| Formula | Symmetry | System | experiment | Theory | Remark | Volume [Å3/atom] |
|---|---|---|---|---|---|---|
| WPO<sub>5</sub> | C2/c, monoclinic | - | WPO5 (Pna21): volume = 13.67 Å³/atom (diffraction) | r2SCAN meta-GGA | - | 12.9 |
| ordered SrSi<sub>0.5</sub>Ge<sub>0.5</sub>H<sub>6</sub> | R-3m, rhombohedral | -1.2% biaxial strain parallel to (0001) | - | HSE06 hybrid DFT | - | 9.9 |
| CaNiSi2 | P63/mmc | +2% uniaxial strain along [0001] | - | r2SCAN meta-GGA | - | 17.5 |
| chalcopyrite cadmium germanium arsenide | - | -3.6% biaxial strain parallel to (100) | - | DFT (PBEsol) | - | 24.2 |
| indium(III) telluride | P3m1, trigonal | - | In2Te3 (F-43m): volume = 35.18 Å³/atom (diffraction) | rVV10 | - | 38.7 |
| Co<sub>2</sub>Cu<sub>3</sub>Fe<sub>3</sub> | Pm, monoclinic | - | - | PET-OMat-S (machine-learned potential) | - | 11.5 |
| C<sub>6</sub>H<sub>12</sub> | P2<sub>1</sub>/c, monoclinic | - | volume = 8.02 Å³/atom (110 K, diffraction) | PET-OMat-S+D3(BJ) (machine-learned potential) | - | 7.6 |
| LiBaOH | P4/nmm, tetragonal | - | - | DFT (PBEsol) | - | 14.1 |
| W<sub>3</sub>VS<sub>6</sub>Se<sub>2</sub> | P3m1, trigonal | under 1 GPa pressure | - | r²SCAN+D3(BJ)-ATM | - | 18.3 |
| TmMn2Ge2 | I4/mmm | - | - | HSE06 hybrid DFT | doubtful | 18.8 |
| Mg<sub>7</sub>CuO<sub>8</sub> | R-3m, rhombohedral | - | - | MACE-MPA-0 (machine-learned potential) | - | 9.7 |
| Mg<sub>3</sub>P<sub>2</sub>O<sub>8</sub> | Cmce, orthorhombic | +1% biaxial strain parallel to (001) | unstrained Mg3P2O8 (P21/c): volume = 12.18 Å³/atom (diffraction) | r2SCAN meta-GGA | - | 9.9 |
| CuYS<sub>2</sub> | P-4m2, tetragonal | - | CuYS2 (Pnma): volume = 21.06 Å³/atom (diffraction) | DFT-LDA | - | 21.8 |
| SnPd<sub>2</sub>SeS<sub>2</sub> | C2/m, monoclinic | - | - | HSE06 hybrid DFT | doubtful: it relaxed to a cell whose proportions differ from the given one's by over 8% | 22.5 |
| MgGa<sub>2</sub>Te<sub>4</sub> | I422, tetragonal | - | - | BEEF-vdW | - | 31.2 |
| Co<sub>2</sub>Cu<sub>7</sub> | P-31m, trigonal | - | - | DFT-LDA | - | 10.7 |
| L10 AuCu | P4/mmm, tetragonal | -3% biaxial strain parallel to (100) | unstrained AuCu (P4/mmm): volume = 14.39 Å³/atom (diffraction) | DFT (PBEsol) | - | 14.1 |
| Nb<sub>2</sub>MoS<sub>2</sub>Se<sub>4</sub> | P3m1, trigonal | - | - | rev-vdW-DF2 | - | 21.1 |
| Nb<sub>4</sub>Mn<sub>4</sub>Ni<sub>4</sub>GaSi<sub>3</sub> | P-43m, cubic | - | - | r2SCAN meta-GGA | doubtful | 12.8 |
| In<sub>2</sub>GaP<sub>2</sub>As | I4mm, tetragonal | - | - | MACE-MPA-0 (machine-learned potential) | - | 20.6 |
| KAlSiO4 | I-4 | -1.5% biaxial strain in the (001) plane | unstrained KAlSiO4 (P63): volume = 14.35 Å³/atom (diffraction) | r2SCAN meta-GGA | - | 15.1 |
| K<sub>2</sub>LiCuPbO<sub>4</sub> | Cm, monoclinic | - | - | MACE-MPA-0 (machine-learned potential) | - | 15.4 |
| Cd3WN4 | I-42m | - | - | DFT (PBEsol) | - | 15.1 |
| FeMnO<sub>3</sub> | P2<sub>1</sub>/m, monoclinic | under 8 GPa pressure | - | DFT (PBEsol) | - | 9.6 |
| Cu<sub>2</sub>InSn | Pmc2<sub>1</sub>, orthorhombic | - | - | r2SCAN meta-GGA | - | 17.8 |
| MgIn2Se4 | I422 | at 4 GPa | - | DFT-LDA | - | 23.0 |
| SrLa2Te2F4 | I4/mmm | +1% uniaxial strain along [001] | - | HSE06 hybrid DFT | - | 21.2 |
| Mn<sub>6</sub>CoAl | P4/mmm, tetragonal | - | - | DFT (PBEsol) | doubtful | 11.1 |
| Nb<sub>4</sub>W<sub>2</sub>CoCu | R-3m, rhombohedral | - | - | r2SCAN meta-GGA | - | 16.0 |
| ordered Mg<sub>2</sub>SnS<sub>0.5</sub>Te<sub>2.5</sub> | P3m1, trigonal | - | - | HSE06 hybrid DFT | - | 26.8 |
| vanadium nitride | I4<sub>1</sub>md, tetragonal | - | VN (Fm-3m): volume = 8.79 Å³/atom (diffraction) | r²SCAN+rVV10 | - | 8.5 |
| Cs2TiWN4 | I-4 | - | - | WC | - | 19.8 |